Mg3Zn3S2Se3Te in Pm, #6
functional: PBEsol
ΔEf: -0.90 eV/atom

Pb2O3 in P2_1/c, #14
functional: PBE
average volume per atom: 16.3 Å^3/atom
lab value: volume 15.28 Å³/atom (diffraction)